DFT results

At the GAM level, a (11-20)-oriented surface of intermetallic BaRhPd<sub>2</sub>Ga<sub>4</sub> (R-3m) (slab thickness = 10.6 Å) shows a theoretical band gap of 0.00 eV.
According to HSE06, a (110)-oriented surface of anatase TiO<sub>2</sub> (I4<sub>1</sub>/amd) (slab thickness = 6.7 Å) has a theoretical band gap of 3.72 eV. Experiment gives bulk TiO2 (anatase, I41/amd) a band gap of 3.23 eV.
According to HISS, a (11-20)-oriented surface of delafossite ScCuO<sub>2</sub> (R-3m) (slab thickness = 9.6 Å) has a theoretical band gap of 4.17 eV. When bulk ScCuO2 (3-layer polytype, R-3m) is measured, the optical gap is 3.88 eV (powder, UV-vis absorption spectra).
At the HSE06 level, a (010)-oriented surface of lithium vanadium titanium selenide LiVTiSe<sub>4</sub> (Cm) (slab thickness = 3.5 Å) shows a theoretical band gap of 1.82 eV.
At the r2SCAN level, NaOsF6 (C2) shows a theoretical band gap of 2.06 eV.
According to PBEsol, intermetallic Fe<sub>9</sub>Al<sub>8</sub>In<sub>4</sub> (P1) has a theoretical band gap of 0.00 eV.
According to HSE06, a (110)-oriented surface of intermetallic Au<sub>8</sub>Ag<sub>3</sub>Ga<sub>2</sub> (Cmmm) (slab thickness = 13.9 Å) has a theoretical band gap of 0.00 eV.
At the HSE06 level, a (001)-oriented surface of intermetallic Ti<sub>5</sub>Co<sub>6</sub>Cu (Immm) (slab thickness = 6.0 Å) shows a theoretical band gap of 0.00 eV.
According to HSE12, a (11-20)-oriented surface of lanthanum rhodium arsenide La<sub>2</sub>RhAs<sub>2</sub> (P6<sub>3</sub>/mmc) (slab thickness = 8.5 Å) has a theoretical band gap of 0.00 eV.
At the HSEsol level, a (110)-oriented surface of manganese rhodium telluride MnRhTe (F-43m) (slab thickness = 6.4 Å) shows a theoretical band gap of 0.00 eV.
According to HISS, Ga<sub>2</sub>SbAs (Cm) has a theoretical band gap of 0.75 eV. In experiments on GaAs0.5Sb0.5 (alloy, F-43m), the band gap is 0.81 eV.
At the HSE06 level, the magnesium titanium oxide MgTi<sub>3</sub>O<sub>6</sub> (R-3) shows a theoretical band gap of 1.04 eV.
According to HISS, IrAg2Zn8 (Immm) has a theoretical band gap of 0.00 eV.
According to SG4, Sc<sub>4</sub>Te<sub>4</sub>Se (C2/m) has a theoretical band gap of 0.00 eV.
According to r2SCAN, a (100) slab of strontium copper arsenide SrCu<sub>2</sub>As<sub>2</sub> (around 11 Å in thickness, indices relative to the ordered structure's axes) has a theoretical band gap of 0.00 eV.
At the HSE06 level, the sodium palladium chromium fluoride Na<sub>2</sub>PdCrF<sub>7</sub> (Imma) (remark: doubtful: the cells may be in different spin or electronic states, so their differences needn't come from the stated change) shows a theoretical band gap of 3.62 eV.
At the r2SCAN level, a (100)-oriented surface of intermetallic PdIn<sub>2</sub> (Fddd) (slab thickness = 8.2 Å) shows a theoretical band gap of 0.00 eV.
According to HSE06, the iron aluminum germanide Fe<sub>3</sub>Al<sub>2</sub>Ge (P6<sub>3</sub>/mmc) has a theoretical band gap of 0.00 eV.
According to HSE06, a (0001)-oriented surface of intermetallic Ti<sub>2</sub>TaMo<sub>2</sub> (R-3m) (slab thickness = 13.9 Å) has a theoretical band gap of 0.00 eV.
According to PBEsol, the hafnium bismuth antimonide Hf<sub>4</sub>Bi<sub>7</sub>Sb (I-42m) has a theoretical band gap of 0.00 eV.
According to PBEsol, the cesium uranium oxide Cs<sub>2</sub>UO<sub>4</sub> (I4/mmm) has a theoretical band gap of 1.82 eV.
According to HSE06, a (110)-oriented surface of chalcopyrite ZnSnN<sub>2</sub> (slab thickness = 6.7 Å) has a theoretical band gap of 1.60 eV.
According to HSEsol, a (001)-oriented surface of intermetallic ScPtIn<sub>2</sub> (Cmcm) (slab thickness = 7.6 Å) has a theoretical band gap of 0.00 eV.
According to r2SCAN, Zn<sub>2</sub>Mg<sub>2</sub>S<sub>3</sub>Se (Pmm2) has a theoretical band gap of 2.85 eV.
At the r²SCAN+SOC level, a (110)-oriented surface of intermetallic Ti<sub>2</sub>MoCu (P4/mmm) (slab thickness = 4.5 Å) shows a theoretical band gap of 0.00 eV.
At the PBEsol level, the uranium silver thallium selenide UAg<sub>2</sub>Tl<sub>2</sub>Se<sub>4</sub> (C2/m) shows a theoretical band gap of 0.00 eV.
At the HSEsol+SOC level, Pb2Cd2S3Te (Cm) shows a theoretical band gap of 0.88 eV.
At the HSE06 level, the (11-20) surface of Mg2CdHgSe4 (P3m1) (8.6 Å film) shows a theoretical band gap of 2.42 eV.
According to r2SCAN, a (110)-oriented surface of intermetallic Sc<sub>5</sub>Al<sub>3</sub> (P4/mmm) (slab thickness = 6.6 Å) has a theoretical band gap of 0.00 eV.
At the HSE06 level, a (10-10)-oriented surface of scandium iridium arsenide Sc<sub>6</sub>IrAs<sub>2</sub> (P-62m) (slab thickness = 6.3 Å) shows a theoretical band gap of 0.00 eV.
According to vdW-DF-cx, anti-NiAs-type NbN has a theoretical band gap of 0.00 eV. In the lab, NbN (Fm-3m) shows a band gap of 0 eV (a metal, no gap).
According to r2SCAN, a (100)-oriented surface of intermetallic Co<sub>5</sub>Cu<sub>2</sub> (Immm) (slab thickness = 6.2 Å) has a theoretical band gap of 0.00 eV.